Calculated properties

We ran GGA-PBEsol on the (001) Fe$_{2}$Pt surface [I4$_{1}$/amd, tetragonal] (22.6 Å thin film) and found that its density of states within about 0.2 eV of the Fermi energy is 0.992 states/eV per atom, its degree of spin polarisation around E$_{F}$ is -43.48 % and its largest on-site spin moment is 2.918 Bohr magnetons.
We ran r²SCAN on Fe3Ni [Immm] (remark: doubtful: it includes the strain energy of another functional's geometry) and found that its E$_{f}$ is 0.0 eV per atom.
When YTiO3 (Pnma) is measured, the ordered moment is 0.77 μB (powder, for Ti, low temperature, neutron diffraction). We ran GAM on perovskite YTiO3 [Pnma] and found that its largest on-site spin moment is 0.855 Bohr magnetons.
Experimentally, Rh2CoSb (I4/mmm) has a saturation moment per atom of 0.65 μB (tetragonal D0_22 Heusler, single crystal, 2 K, magnetometry). We ran PBEsol+SOC on Rh$_{2}$CoSb [I4/mmm, tetragonal] and found that its net magnetic moment μ is 0.5 μB/atom.
We ran HSE on neutral $\mathrm{V_{Ti}}$ (site 4 of 4) in Ti$_{4}$NbAl$_{11}$ [P4mm, tetragonal] (64 atoms/cell) and found that its density of states within about 0.4 eV of the Fermi energy is 0.297 states/eV per atom.
Measurements on Cs2ThCl6 (P-3m1) find a volume of 33.68 Å³/atom (diffraction). We ran HSE on Cs2ThCl6 [Fm-3m] and found that its cell volume per atom is 37 A^3/atom.
When Cu substituting for Sn in rock-salt SnSe [Fm-3m] (1 in 16) is calculated with HSE (remark: doubtful: the cells may differ in a second way, such as a distortion that only some of them made, so their differences needn't come from the stated change), the substitution energy is 0.3 eV.
When $\mathrm{Co_{Cu}}$ in Y$_{4}$RuCu$_{2}$Zn [R$\bar{3}$m, rhombohedral] (1 out of 8) is calculated with r²SCAN, the substitution energy is 0.6 eV.
When Rh$_{2}$Ag$_{2}$Cu$_{10}$TaAl [Fmm2, orthorhombic] is calculated with PET-OMAD-S (machine-learned potential), the shear modulus (VRH average) is 40.25 GPa, the Young's modulus E in the Hill approximation is 111.5 GPa, the ω$_{max}$(Γ) of the simulation cell is 275.3 1/cm, the polycrystalline Poisson's ratio ν (Hill average) is 0.386, the polycrystalline P-wave velocity is 4.604 km s⁻¹ and the shear sound speed (polycrystalline) is 1.987 km s⁻¹.
When Nb$_{5}$W$_{2}$Mo$_{5}$ [C2/m, monoclinic] is calculated with r2SCAN+SOC, the density of states within about 0.4 eV of the Fermi energy is 0.584 states/eV per atom.
When neutral $\mathrm{V_{Pb}}$ in PbCdSe$_{2}$ [R3m, rhombohedral] (28 atoms/cell) is calculated with r2SCAN+rVV10+SOC, the theoretical largest eigenvalue gap in the neighborhood of the Fermi level is 1.462 eV and the theoretical gap between the highest occupied and lowest unoccupied levels is 0.000 eV.
When Rb substituting for Cs in Cs2ThBrI5 [I4mm] (1 in 8) is calculated with GGA-PBEsol, the theoretical largest eigenvalue gap in the neighborhood of the Fermi level is 2.953 eV and the theoretical gap between the highest occupied and lowest unoccupied levels is 2.953 eV.